Al (Fm-3m)
functional: GGA-PBEsol
isotropic Poisson ratio (VRH): 0.337
vL (polycrystal): 6.628 km/s
transverse sound velocity vt of the polycrystalline aggregate: 3.283 km/s
θD from the mean sound velocity: 433.2 K
experiment: Poisson's ratio 0.34 (face-centered cubic), longitudinal speed of sound 6.42 km/s (298 K), transverse speed of sound 3 km/s (approximate value), Debye temperature 428 K (compiled low-temperature limit)

cubic rubidium trifluoromanganate
functional: GGA-PBE
remark: not the ground state
isotropic Poisson ratio (VRH): 0.303
vL (polycrystal): 4.871 km/s
transverse sound velocity vt of the polycrystalline aggregate: 2.591 km/s
θD from the mean sound velocity: 342.8 K
experiment: Poisson's ratio 0.284 (perovskite, 300 K, Hill average of measured single-crystal constants, ultrasonic pulse), longitudinal speed of sound 5.115 km/s (perovskite, 300 K, Hill average of measured single-crystal constants, ultrasonic pulse), transverse speed of sound 2.811 km/s (cubic perovskite, 295 K, Hill average of single-crystal elastic constants, ultrasonic pulse), Debye temperature 376.7 K (cubic perovskite, 300 K, from elastic constants, from Hill-average sound velocities, ultrasonic pulse)

rock-salt HfN (Fm-3m)
functional: GGA-PBE
isotropic Poisson ratio (VRH): 0.258
vL (polycrystal): 5.896 km/s
transverse sound velocity vt of the polycrystalline aggregate: 3.365 km/s
θD from the mean sound velocity: 493.1 K
experiment: Poisson's ratio 0.25 (cubic), Debye temperature 421 K (B1, calorimetric, computed per mole of metal atoms, not per mole of all atoms, low-temperature specific heat)

Ta (Im-3m)
functional: rev-vdW-DF2
isotropic Poisson ratio (VRH): 0.351
vL (polycrystal): 4.127 km/s
transverse sound velocity vt of the polycrystalline aggregate: 1.980 km/s
θD from the mean sound velocity: 253.1 K
experiment: Poisson's ratio 0.342 (bcc), longitudinal speed of sound 4100 m/s (bcc), transverse speed of sound 2.031 km/s (298 K, quasi-isotropic), Debye temperature 247 K (extrapolated to infinite temperature)

B2 rhodium aluminide
functional: GGA-PBEsol
isotropic Poisson ratio (VRH): 0.288
vL (polycrystal): 6.550 km/s
transverse sound velocity vt of the polycrystalline aggregate: 3.574 km/s
θD from the mean sound velocity: 503.1 K

IrNi2Au (Pmmm, #47)
functional: GGA-PBE
isotropic Poisson ratio (VRH): 0.332
vL (polycrystal): 4.354 km/s
transverse sound velocity vt of the polycrystalline aggregate: 2.184 km/s
θD from the mean sound velocity: 305.4 K

cubic perovskite BaNbO3 (Pm-3m)
functional: GGA-PBE
isotropic Poisson ratio (VRH): 0.277
vL (polycrystal): 6.604 km/s
transverse sound velocity vt of the polycrystalline aggregate: 3.668 km/s
θD from the mean sound velocity: 504.8 K

Ca3SiN (Pm-3m, #221)
functional: GGA-PBEsol
isotropic Poisson ratio (VRH): 0.225
vL (polycrystal): 6.833 km/s
transverse sound velocity vt of the polycrystalline aggregate: 4.071 km/s
θD from the mean sound velocity: 483.7 K

D03 Mg3Pr
functional: GGA-PBE
remark: not the ground state
isotropic Poisson ratio (VRH): 0.218
vL (polycrystal): 4.664 km/s
transverse sound velocity vt of the polycrystalline aggregate: 2.802 km/s
θD from the mean sound velocity: 313.9 K

BaMg2Tl (Fm-3m, #225)
functional: GGA-PBEsol
isotropic Poisson ratio (VRH): 0.294
vL (polycrystal): 2.751 km/s
transverse sound velocity vt of the polycrystalline aggregate: 1.485 km/s
θD from the mean sound velocity: 163.0 K

LiBeIrCu (F-43m, #216)
functional: GGA-PBEsol
isotropic Poisson ratio (VRH): 0.305
vL (polycrystal): 4.866 km/s
transverse sound velocity vt of the polycrystalline aggregate: 2.579 km/s
θD from the mean sound velocity: 389.9 K

Fe (Fm-3m)
functional: r²SCAN
remark: doubtful
isotropic Poisson ratio (VRH): 0.253
vL (polycrystal): 7.763 km/s
transverse sound velocity vt of the polycrystalline aggregate: 4.462 km/s
θD from the mean sound velocity: 686.5 K
experiment: Fe (Im-3m): longitudinal speed of sound 5950 m/s, or 5.95 km/s (polycrystal, electrolytic), transverse speed of sound 3240 m/s (298 K, Armco iron); Fe (phase not stated): Debye temperature 453 K (32 to 95 K, calorimetric, fit over the temperature range); Fe (α): Poisson's ratio 0.29 (298 K, isotropic solid)

In2PAs (P213, #198)
functional: GGA-PBE
isotropic Poisson ratio (VRH): 0.267
Vickers hardness HV from an empirical formula: 4.285 GPa

KCl (Pm-3m)
functional: LDA
isotropic Poisson ratio (VRH): 0.267
vL (polycrystal): 4.469 km/s
transverse sound velocity vt of the polycrystalline aggregate: 2.518 km/s
θD from the mean sound velocity: 289.8 K
experiment: KCl (Fm-3m): longitudinal speed of sound 3.92 km/s (300 K, isotropic average from single-crystal constants); KCl (phase not stated): Debye temperature 230 K (23 to 550 K, calorimetric, heat capacity Debye fit); KCl (rock salt, Fm-3m): transverse speed of sound 2.183 km/s (single crystal, 297 K, Hill average of single-crystal elastic constants, resonance); KCl (rocksalt, Fm-3m): Poisson's ratio 0.29

bcc elemental sodium
functional: GGA-PBEsol
isotropic Poisson ratio (VRH): 0.335
experiment: Poisson's ratio 0.34 (bcc, 298 K)

gallium monophosphide (GaP)
functional: PET-OMAD-S (machine-learned potential)
isotropic Poisson ratio (VRH): 0.259
vL (polycrystal): 5.771 km/s
transverse sound velocity vt of the polycrystalline aggregate: 3.291 km/s
θD from the mean sound velocity: 400.5 K
experiment: Poisson's ratio 0.31 (single crystal), longitudinal speed of sound 6.32 km/s (298 K), transverse speed of sound 3.75 km/s, Debye temperature 445 K (cubic, 300 K)

Zn4TiSiO8 (F-43m, #216)
functional: CHGNet 0.3.0 (machine-learned potential)
isotropic Poisson ratio (VRH): 0.395
vL (polycrystal): 6.691 km/s
transverse sound velocity vt of the polycrystalline aggregate: 2.785 km/s
θD from the mean sound velocity: 426.5 K

elemental lithium (Li) (Im-3m, #229)
functional: PBE+D3(BJ)
isotropic Poisson ratio (VRH): 0.372
experiment: Poisson's ratio 0.36 (bcc)

A15 Nb3Au
functional: r2SCAN+rVV10
isotropic Poisson ratio (VRH): 0.345
vL (polycrystal): 5.126 km/s
transverse sound velocity vt of the polycrystalline aggregate: 2.494 km/s
θD from the mean sound velocity: 319.2 K
experiment: Debye temperature 280 K (A15, calorimetric)